Al2NP (P3m1) was studied in PET-OMat-S (machine-learned potential), where its VRH shear modulus G equals 58.78 GPa, its E_VRH equals 150.4 GPa, its elastic stiffness c11 equals 182.3 GPa, its elastic stiffness c12 equals 61.64 GPa, its elastic stiffness c13 equals 76.60 GPa and its elastic stiffness c33 equals 239.5 GPa.
hexagonal WSi2 (P6222) was studied in PBE, where its VRH shear modulus G equals 147.6 GPa, its E_VRH equals 362.2 GPa, its elastic stiffness c11 equals 423.9 GPa, its elastic stiffness c12 equals 79.72 GPa, its elastic stiffness c13 equals 143.0 GPa and its elastic stiffness c33 equals 414.1 GPa. In experiments on WSi2 (I4/mmm), the shear modulus is 204 GPa and the Young's modulus is 467.9 GPa.
Within PET-OMat-S (machine-learned potential), Ga4B3Sb7 (R3m) is found to have a VRH shear modulus G of 33.71 GPa, an E_VRH of 84.73 GPa, an elastic stiffness c11 of 100.8 GPa, an elastic stiffness c12 of 31.34 GPa, an elastic stiffness c13 of 33.27 GPa and an elastic stiffness c33 of 128.2 GPa.
Sr4IBr7 (Cm) was studied in PET-OMAD-S (machine-learned potential), where its VRH shear modulus G equals 5.57 GPa, its E_VRH equals 14.70 GPa, its Voigt-Reuss-Hill Poisson ratio ν_VRH equals 0.320, its longitudinal sound speed in the polycrystalline material equals 2.348 km/s, its vt (polycrystal) equals 1.208 km/s and its θD from the mean sound velocity equals 120.2 K.
Within MACE-MPA-0 (machine-learned potential), hexagonal WO3 (P6/mmm) is found to have a VRH shear modulus G of 97.61 GPa, an E_VRH of 244.2 GPa, an energy relative to the P4/ncc phase of 4.32 meV per atom, a Voigt-Reuss-Hill Poisson ratio ν_VRH of 0.251, a longitudinal sound speed in the polycrystalline material of 6.916 km/s and a vt (polycrystal) of 3.990 km/s.
zinc-blende SnGe was studied in MACE-MPA-0 (machine-learned potential), where its VRH shear modulus G equals 19.15 GPa, its E_VRH equals 51.19 GPa, its elastic stiffness c11 equals 69.76 GPa, its elastic stiffness c12 equals 43.33 GPa and its elastic stiffness c44 equals 24.56 GPa.
Within SevenNet-0 (machine-learned potential), B2PAs (P-4m2) is found to have a VRH shear modulus G of 59.55 GPa, an E_VRH of 157.1 GPa, an elastic stiffness c11 of 243.8 GPa, an elastic stiffness c12 of 75.00 GPa, an elastic stiffness c13 of 119.2 GPa and an elastic stiffness c33 of 191.8 GPa.
ZnCrTe2 (Pmmm) was studied in MACE-MPA-0 (machine-learned potential) (remark: not the ground state), where its VRH shear modulus G equals 28.21 GPa, its E_VRH equals 72.52 GPa, its maximum zone-centre vibrational frequency of the computational cell equals 159.2 cm⁻¹, its Voigt-Reuss-Hill Poisson ratio ν_VRH equals 0.285, its longitudinal sound speed in the polycrystalline material equals 3.811 km/s and its vt (polycrystal) equals 2.088 km/s.
In4TeSe2S (P3m1) was studied in SevenNet-l3i5+D3(BJ) (machine-learned potential), where its VRH shear modulus G equals 10.62 GPa, its E_VRH equals 28.37 GPa, its elastic stiffness c11 equals 54.73 GPa, its elastic stiffness c12 equals 27.85 GPa, its elastic stiffness c13 equals 16.30 GPa and its elastic stiffness c33 equals 37.94 GPa.
HfSnSe4 (P-3m1) was studied in PBE+D3(BJ), where its VRH shear modulus G equals 22.26 GPa, its E_VRH equals 55.14 GPa, its elastic stiffness c11 equals 113.3 GPa, its elastic stiffness c12 equals 26.03 GPa and its elastic stiffness c13 equals 11.29 GPa.
L12 Ag3Au (on the lattice of Ag3In) was studied in PET-OMAD-S (machine-learned potential), where its VRH shear modulus G equals 31.41 GPa, its E_VRH equals 84.20 GPa, its elastic stiffness c11 equals 117.2 GPa, its elastic stiffness c12 equals 73.35 GPa, its elastic stiffness c44 equals 39.94 GPa and its Voigt-Reuss-Hill Poisson ratio ν_VRH equals 0.341.
Within SevenNet-0+D3(BJ) (machine-learned potential), CdZrO3 (R3c) is found to have a VRH shear modulus G of 60.59 GPa, an E_VRH of 161.6 GPa, an elastic stiffness c11 of 266.0 GPa, an elastic stiffness c12 of 145.0 GPa, an elastic stiffness c13 of 116.8 GPa and an elastic stiffness c33 of 195.4 GPa.
Within PET-OMat-S (machine-learned potential), Ru3Ni (P-6m2) is found to have a VRH shear modulus G of 137.3 GPa, an E_VRH of 350.8 GPa, an elastic stiffness c11 of 466.8 GPa, an elastic stiffness c12 of 162.9 GPa, an elastic stiffness c13 of 155.0 GPa and an elastic stiffness c33 of 484.8 GPa.
Within PBE, wurtzite CdTe (P6_3mc) (started as Cmc21) is found to have a VRH shear modulus G of 12.99 GPa, an E_VRH of 34.68 GPa, an elastic stiffness c11 of 53.37 GPa, an elastic stiffness c12 of 28.33 GPa and an elastic stiffness c13 of 22.38 GPa. In the lab, CdTe (F-43m) shows a shear modulus of 14.2 GPa. In the lab, CdTe (cubic, F-43m) shows a Young's modulus of 36.52 GPa.
Within PET-MAD-S 1.6 (machine-learned potential), Ba2ZrSnO6 (P4/mmm) is found to have a VRH shear modulus G of 101.3 GPa, an E_VRH of 248.9 GPa, an elastic stiffness c11 of 301.8 GPa, an elastic stiffness c12 of 75.14 GPa, an elastic stiffness c13 of 78.24 GPa and an elastic stiffness c33 of 310.8 GPa.
Within MACE-MPA-0 (machine-learned potential), Cu2P2S7 (C2/m) (remark: doubtful: it relaxed to a cell whose proportions differ from the given one's by over 8%) is found to have a VRH shear modulus G of 14.13 GPa and an E_VRH of 36.49 GPa.
Na3RbF4 (Cmmm) was studied in PBE, where its VRH shear modulus G equals 10.59 GPa and its E_VRH equals 29.02 GPa.
Within SevenNet-0 (machine-learned potential), Ag2Te (Cmce) is found to have a VRH shear modulus G of 8.02 GPa, an E_VRH of 22.90 GPa, an energy relative to the P21/c phase of 28.60 meV per atom, a Voigt-Reuss-Hill Poisson ratio ν_VRH of 0.427, a longitudinal sound speed in the polycrystalline material of 2.845 km/s and a vt (polycrystal) of 1.017 km/s.
Y2ScInN4 (C2/m) was studied in PET-MAD-S 1.6+D3(BJ) (machine-learned potential), where its VRH shear modulus G equals 109.0 GPa and its E_VRH equals 270.5 GPa.
Within WC, rock-salt GeSe (Fm-3m) is found to have a VRH shear modulus G of 49.54 GPa, an E_VRH of 119.6 GPa, an elastic stiffness c11 of 188.2 GPa, an elastic stiffness c12 of 8.17 GPa, an elastic stiffness c44 of 32.45 GPa and a Voigt-Reuss-Hill Poisson ratio ν_VRH of 0.207.
Within PBEsol, Ba3ZrHf2O9 (P4/mmm) is found to have a VRH shear modulus G of 103.2 GPa, an E_VRH of 256.8 GPa, an elastic stiffness c11 of 336.4 GPa, an elastic stiffness c12 of 82.59 GPa and an elastic stiffness c13 of 82.60 GPa.
Within SevenNet-l3i5 (machine-learned potential), LuYTa2O8 (C2) (on the lattice of LaYTa2O8) is found to have a VRH shear modulus G of 38.22 GPa, an E_VRH of 101.7 GPa, a Voigt-Reuss-Hill Poisson ratio ν_VRH of 0.330, a longitudinal sound speed in the polycrystalline material of 4.395 km/s, a vt (polycrystal) of 2.212 km/s and a θD from the mean sound velocity of 311.3 K.
half-Heusler YNiBi was studied in r2SCAN, where its VRH shear modulus G equals 54.64 GPa, its E_VRH equals 135.7 GPa, its elastic stiffness c11 equals 181.6 GPa, its elastic stiffness c12 equals 40.75 GPa and its elastic stiffness c44 equals 46.07 GPa.
Within GFN1-xTB (tight binding), BAs (P-6m2) is found to have a VRH shear modulus G of 36.67 GPa, an E_VRH of 94.22 GPa, an elastic stiffness c11 of 397.1 GPa, an elastic stiffness c12 of 153.2 GPa and an elastic stiffness c13 of -0.69 GPa. Experimentally, BAs (cubic, F-43m) has a Young's modulus of 388 GPa (single crystal). Experimentally, BAs (zinc blende, F-43m) has a shear modulus of 128 GPa (single crystal, from measured elastic constants).